Calculated properties

CdF$_2$, two-dimensional structure by PBE → average nearest-neighbor distance 2.277 Å, vertical distance between the top and bottom atoms 2.002 Å, a-axis lattice constant 3.542 Å, average of the 3 shortest interatomic distances from the F site 2.277 Å
CdCoO2 (P4/mmm) by PBE (remark: not the ground state) → N(E) within ~0.2 eV of E$_F$ 0.998 states/eV per atom, Fermi velocity averaged over the Fermi surface 1.103 10⁵ m/s, electron spin polarization in an energy window around E$_F$ -96.92 %, highest spin moment of any atom 2.600 μB
K$_3$NaS$_2$O$_8$ (No. 164), under 5 GPa pressure by PBEsol → a-axis lattice constant 5.465 Å, unit cell dimension c 7.050 Å, crystallographic density D$_x$ 3.027 g/cm³, average nearest-neighbor distance 1.770 Å, smallest first-neighbour distance of potassium 2.492 Å, longest K bond length in the first coordination shell 2.747 Å [expt.: K3NaS2O8 (aphthitalite, P-3m1) at ambient pressure: a = 5.68, c = 7.33 Å; K3NaS2O8 (glaserite (aphthitalite), P-3m1) at ambient pressure: density = 2.7 g/cm³]
NaS$_2$ (No. 122) by PBE+D3(BJ) → ΔE$_f$ -0.74 eV/atom [expt.: formation enthalpy = -411.3 kJ/mol for Na2S4, or -0.7105 eV/atom (298.15 K)]
Mg$_2$TiSiO$_6$ (No. 146), under 3 GPa pressure by PBE → a-axis lattice constant 4.939 Å, unit cell dimension c 13.60 Å, crystallographic density D$_x$ 3.823 g/cm³, average nearest-neighbor distance 1.864 Å, smallest first-neighbour distance of titanium 1.893 Å, longest Ti bond length in the first coordination shell 2.061 Å
AlB5P6 (P-6m2) by GFN1-xTB (tight binding) (remark: without LO-TO splitting) → top zone-centre optical mode 1126 1/cm
Pd6ZnBBi (P-6) by PBEsol → N(E) within ~0.2 eV of E$_F$ 0.446 states/eV per atom
CuZn$_2$O$_3$ (No. 119) by MACE-MPA-0 (machine-learned potential) → G$_{VRH}$ 25.70 GPa, polycrystalline Young's modulus (Hill) 71.96 GPa, C$_{11}$ 172.6 GPa, C$_{12}$ 73.96 GPa, C$_{13}$ 112.5 GPa, C$_{33}$ 134.7 GPa
CsFeS2 (Immm), +1.5% uniaxial strain along [010] by PBEsol → magnetic moment per atom 0.00 μ_B/atom
CdSn3Zn2O6 (P4mm) by HSE06@PBE → calculated electronic band gap 1.45 eV
MgZnO$_2$ (No. 160) by PBEsol → softest optical mode frequency at q = 0 (negative if unstable) 117.1 1/cm, relative permittivity ε$_r$ (electronic contribution, averaged over directions) 3.865
ZnB2CSi (#31), at 3 GPa by LDA → mean atomic volume 11.4 A^3/atom
InGa2P3 (Imm2), at 4 GPa by PBEsol → static dielectric constant ε$_0$ 12.7
GeSiO$_4$ (No. 65), -0.75% uniaxial strain parallel to [100] by PBEsol → calculated E$_g$^dir 3.080 eV
gamma-MoC, under 6 GPa pressure by PET-OMat-S (machine-learned potential) → softest optical mode frequency at q = 0 (negative if unstable) 567.8 1/cm
Cd3Zn3S5Se (P3m1), +3% uniaxial strain along [11-20], other dimensions held by PBEsol → directional harmonic mean hole mass ⟨1/m$_h$*⟩⁻¹ 0.333 mₑ, elastic strain energy 5.183 meV/atom, uniaxial normal stress (compression negative) 2.691 GPa
Ti$_3$C$_2$ (No. 160) by PBE (remark: doubtful) → N(E) within ~0.2 eV of E$_F$ 0.462 states/eV per atom
CuAlO2 (P4/mmm) by PBE+D3(BJ) → N(E) within ~0.2 eV of E$_F$ 0.263 states/eV per atom, Fermi velocity averaged over the Fermi surface 1.795 10⁵ m/s
fluorite MgF$_2$ (No. 225) by PBE → softest optical mode frequency at q = 0 (negative if unstable) 234.3 1/cm
In$_4$PSb$_3$ (No. 156), +0.8% equibiaxial strain in (0001) by PET-OMAD-S (machine-learned potential) → mean atomic volume 32.5 A^3/atom
L12 TaCo$_3$ by PBE → softest optical mode frequency at q = 0 (negative if unstable) 165.1 1/cm
LaAl$_2$Ge$_2$ (No. 164), -0.75% equibiaxial strain in (0001) by PBEsol → softest optical mode frequency at q = 0 (negative if unstable) 101.0 1/cm
cubic perovskite BaNbO3 (Pm-3m), at 6 GPa by PBE → a-axis lattice constant 4.082 Å, crystallographic density D$_x$ 6.795 g/cm³, average nearest-neighbor distance 2.210 Å, average of the 6 shortest interatomic distances from the Nb site 2.041 Å [expt.: BaNbO3 (perovskite, Pm-3m) at ambient pressure: a = 4.093 Å (second of two samples, powder diffraction)]
TaCrP$_8$ (No. 5), -1% equibiaxial strain in (001) by PBEsol → calculated electronic band gap 0.00 eV
beta-HfMo2O8 (C2/c) by HSE06@PBE → calculated electronic band gap 4.70 eV
La2Au4AgPb (R-3m) by PBE → a-axis lattice constant 5.132 Å, unit cell dimension c 25.23 Å, crystallographic density D$_x$ 11.95 g/cm³, average nearest-neighbor distance 3.071 Å, smallest first-neighbour distance of silver 3.028 Å, longest Ag bond length in the first coordination shell 3.112 Å
Ni$_6$BSi$_2$ (No. 189) by PET-OMat-S (machine-learned potential) → mean atomic volume 10.3 A^3/atom [expt.: volume = 10.38 Å³/atom (diffraction)]
WMoSi2C4 (P3m1), +1% biaxial strain in the (0001) plane by PET-OMAD-S (machine-learned potential) → mean atomic volume 11.6 A^3/atom
high-temperature clinoenstatite (MgSiO$_3$) (No. 15), +1.5% equibiaxial strain in (001) by PW91 → elastic strain energy 2.193 meV/atom, direction-averaged in-plane stress σ$_{ip}$ (positive for tension) 2.588 GPa
YCl$_3$ (No. 176), under 2 GPa pressure by rSCAN → effective mass of electrons 1.07 mₑ
BaSrTi$_2$O$_6$ (No. 38) by r2SCAN → ΔE$_f$ -3.23 eV/atom
ScRuGe$_2$ (No. 225) by PBE → softest optical mode frequency at q = 0 (negative if unstable) 87.19 1/cm